First-principles data

| crystal | symmetry | system | experiment | theory | remark | result |
|---|---|---|---|---|---|---|
| Pt₂AgAuGa₄ | Pm | - | - | r2SCAN | - | d_min(Pt–first shell) 2.484 Å; longest center-to-vertex distance in the Pt coordination polyhedron 2.595 Å |
| NaScAg₂Cl₆ | R3 | under 3 GPa pressure | - | SevenNet-l3i5 (machine-learned potential) | - | volume 22.9 Å3/atom |
| Hf₂PtSe₃Te₃ | Cm | under uniaxial strain of +0.8% in the [100] direction | - | r2SCAN+D3(BJ) | - | total energy per atom referenced to zero strain 0.121 meV/atom; uniaxial stress (+ tensile, − compressive) 0.221 GPa |
| NiCo₂Ge₂ | Pmma | - | - | LDA | - | DOS within ~0.2 eV of EF 0.695 states/eV per atom |
| CsMnC₃N₃ | Fm3̄m | under uniaxial strain of -2.25% in the [111] direction | - | OFR2 | - | DOS within ~0.4 eV of EF 0.224 states/eV per atom; spin polarization near the Fermi level -97.74 %; highest spin magnetic moment among all atomic sites 1.470 μ_B |
| MgZrCoRh | P-42m | on the lattice of MgZrRuRh | - | MACE-MPA-0 (machine-learned potential) | - | shear modulus (VRH average) 47.88 GPa; isotropic Young's modulus in the Voigt–Reuss–Hill (VRH) scheme 124.1 GPa; second-order elastic constant C11 157.3 GPa; second-order elastic constant C12 83.62 GPa; second-order elastic constant C13 69.16 GPa; second-order elastic constant C33 153.8 GPa |
| TiIr₂Ge | Fm3̄m | in the unit cell of FeIr₂Ge | - | LDA | - | DOS within ~0.2 eV of EF 1.626 states/eV per atom; mean Fermi speed 2.075 10⁵ m/s |
| C₆H₇N₃OS | P2₁/c | under 3 GPa pressure | - | HSE06+D3 | - | theoretical smallest valence-to-conduction band gap at the same k-point 3.189 eV |
| Pb₂Zn₃HgTe₆ | C2/m | - | - | r2SCAN | - | mass density 7.838 g/cm³; average nearest-neighbor distance 2.906 Å; unit-cell parameter a 18.59 Å; unit-cell parameter b 4.301 Å; unit-cell parameter c 8.658 Å; conventional-cell β 105.2 degrees |
| Na₂AlGaSSe₃ | P1 | - | - | AM05 | doubtful: it includes the strain energy of another functional's geometry | ΔEf -0.99 eV atom⁻¹ |
| ZrMnPt2 | Pmmm | - | - | PBEsol | not the ground state | DOS within ~0.4 eV of EF 0.852 states/eV per atom; highest spin magnetic moment among all atomic sites 2.690 μ_B |
| trirutile-type MgTa₂O₆ | - | - | - | PBEsol | - | electron band mass 1.42 m0 |
| Ga₃BN₂Sb₂ | Pm | - | - | r2SCAN+D4+SOC | - | DOS within ~0.2 eV of EF 0.224 states/eV per atom |
| Ni₂Ag₂In₅Bi | P3m1 | - | - | SevenNet-0 (machine-learned potential) | - | volume 21.8 Å3/atom |
| Mn₃FePd₄ | P2/m | (001)-plane biaxial strain: -0.5% | - | PBEsol | - | DOS within ~0.2 eV of EF 0.699 states/eV per atom; spin polarization near the Fermi level -55.62 %; highest spin magnetic moment among all atomic sites 3.801 μ_B; total energy per atom referenced to zero strain 0.824 meV/atom; mean in-plane stress σ∥ (positive = tensile) -1.633 GPa |
| Li3BiSe4 | I-42m | - | - | PET-OMat-S (machine-learned potential) | - | ΔEf -0.69 eV atom⁻¹ |
| 2H-SrNiO₃ | - | under 6 GPa pressure | - | HSE06 | - | absorption edge at α = 10 μm⁻¹ 3.490 eV; 589 nm reflectivity 18.86 %; optical constant n at 589 nm 2.535; imaginary part of the refractive index at 589 nm 0.000; optical constant n at 193 nm 1.236; imaginary part of the refractive index at 193 nm 1.234 |
| C15 ZrCr₂ | Fd3̄m | (111)-plane biaxial strain: +1.5% | unstrained ZrCr2 (Fd-3m): volume = 15.65 Å³/atom (diffraction) | PET-OMAD-S (machine-learned potential) | - | volume 14.7 Å3/atom |
| beta-SnS | - | under uniaxial strain of +1.6% in the [010] direction | - | r2SCAN+rVV10 | - | median of the optical transition energies 2.911 eV; total energy per atom referenced to zero strain 0.832 meV/atom; uniaxial stress (+ tensile, − compressive) 0.738 GPa |
| C₁₇H₁₅NS₄ | P1 | - | - | rVV10 | doubtful: the cell isn't fully relaxed | shear modulus (VRH average) 4.96 GPa; isotropic Young's modulus in the Voigt–Reuss–Hill (VRH) scheme 13.01 GPa; Poisson's ratio νH in the Hill approximation 0.312 |
| Ce₂MnIr₄As₃ | P4̄m2 | - | - | LDA+U | not the ground state | magnetic moment 0.24 μ_B/atom |
| YAgO3 | R-3c | - | - | PBEsol | - | volume 12.3 Å3/atom |
| RuPt | Pmma | on the lattice of FePt | - | MVS | - | DOS within ~0.4 eV of EF 1.296 states/eV per atom |
| IrB | Cmcm | +1.5% biaxial strain in the (010) plane | - | r2SCAN | - | DOS within ~0.2 eV of EF 0.102 states/eV per atom; total energy per atom referenced to zero strain 9.321 meV/atom; mean in-plane stress σ∥ (positive = tensile) 8.428 GPa |
| LiTlO | Pmmn | - | - | HSE06 | doubtful | directional harmonic mean hole mass ⟨1/mh*⟩⁻¹ 0.595 m0 |
| Al₃Cu₄ | I4/mmm | under uniaxial strain of +1% in the [001] direction | - | PBEsol | doubtful | uniaxial stress (+ tensile, − compressive) 0.957 GPa |
| Ba2In2O5 | Ima2 | +2% uniaxial strain along [010], other dimensions held | - | SevenNet-0+D3(BJ) (machine-learned potential) | - | total energy per atom referenced to zero strain 3.031 meV/atom; uniaxial stress (+ tensile, − compressive) 2.745 GPa |
| V₂PdAg | P4/mmm | - | - | PET-OMat-S (machine-learned potential) | - | ΔEf 0.14 eV atom⁻¹ |
| Zr₄GeCdC₂ | P6̄m2 | - | - | PET-MAD-S 1.6 (machine-learned potential) | - | lowest zone-center optical phonon frequency (negative if imaginary) 60.96 cm⁻¹ |
| Ni | - | (110)-plane biaxial strain: +1% | unstrained Ni (Fm-3m): ordered moment = 0.6 μB (for Ni, reduced to saturation at 0 K) | r2SCAN | - | DOS within ~0.2 eV of EF 1.424 states/eV per atom; mean Fermi speed 3.200 10⁵ m/s; spin polarization near the Fermi level -80.59 %; highest spin magnetic moment among all atomic sites 0.763 μ_B |
| anatase TiO₂ | - | (001) biaxial strain, ε∥ = +2%, ε⊥ = 0 | unstrained TiO2 (anatase, I41/amd): smallest direct gap = 3.98 eV (experiment quoted from earlier work) | B3LYP | - | theoretical smallest valence-to-conduction band gap at the same k-point 4.184 eV |
| C2H6Cl2SO | P21 | - | - | r2SCAN+D3(BJ) | - | theoretical band gap Eg 2.78 eV |